Computed values

We ran hybrid DFT (HSE06) on Ir substituting for Bi in rhombohedral BiAlO3 [R3c] (12.5% Ir) and found that its calculated largest gap near EF is 3.570 eV and its calculated electronic gap between occupied and empty levels is 3.570 eV.
We ran DFT-LDA on a neutral S(Se) center in KBiSSe [R3m] (28-atom cell) and found that its calculated largest gap near EF is 1.091 eV and its calculated electronic gap between occupied and empty levels is 1.091 eV.
When Ga substituting for Cd in CdHgS2 [I-42d] (1 in 8) is calculated with hybrid DFT (HSE06), the calculated largest gap near EF is 1.099 eV and the calculated electronic gap between occupied and empty levels is 0.000 eV.
We ran hybrid DFT (HSE06) on a P(Te) center in AgGaSeTe [I212121] (1 in 8) and found that its calculated largest gap near EF is 1.209 eV and its calculated electronic gap between occupied and empty levels is 0.000 eV.
We ran hybrid DFT (HSE06) on a Nb(Ir) center in arsenopyrite-type IrN2 (6.25% Nb) and found that its calculated largest gap near EF is 1.043 eV and its calculated electronic gap between occupied and empty levels is 1.043 eV.
When a Li(Mg) center in Ca3MgO4 [Pmmm] (1 in 4) is calculated with DFT-LDA, the calculated largest gap near EF is 3.934 eV and the calculated electronic gap between occupied and empty levels is 0.000 eV.
When Cs5CuO2Te [P4/mmm] is calculated with hybrid DFT (HSE06), the calculated largest gap near EF is 1.935 eV and the calculated electronic gap between occupied and empty levels is 1.935 eV.
When VSe [Cmcm] is calculated with DFT (r2SCAN), the calculated largest gap near EF is 1.108 eV and the calculated electronic gap between occupied and empty levels is 1.108 eV.
We ran hybrid DFT (HSE06) on a neutral Vac(Al) center (site 2 of 2) in AlB2N3 [Pm] (48-atom cell) (remark: doubtful) and found that its calculated largest gap near EF is 2.018 eV.
We ran HSE06+D3(BJ) on a Te(Se) center in GeSe2 [C2/m] (1 in 24) and found that its calculated largest gap near EF is 1.448 eV and its calculated electronic gap between occupied and empty levels is 1.448 eV. When undoped GeSe2 (P21/c) is measured, the band gap is 2.74 eV (at an unstated temperature).
We ran hybrid DFT (HSE06) on a neutral Vac(Te) center (site 3 of 7) in CdZn6Te7 [R3m] (42-atom cell) and found that its calculated largest gap near EF is 1.498 eV and its calculated electronic gap between occupied and empty levels is 1.498 eV.
When a neutral Vac(H) center (site 2 of 2) in CaH2O2-II (40-atom cell) is calculated with hybrid DFT (HSE06), the calculated largest gap near EF is 3.203 eV, the calculated electronic gap between occupied and empty levels is 3.203 eV, the total magnetization of the cell is 1 Bohr magnetons and the largest local spin magnetic moment μ_spin is 0.804 Bohr magnetons.